HSEsol gives rubidium germanium chloride (Ama2) a volume of 31.1 Å³/atom. Measurements on RbGeCl3 (P21/m) find a volume of 30.86 Å³/atom (diffraction).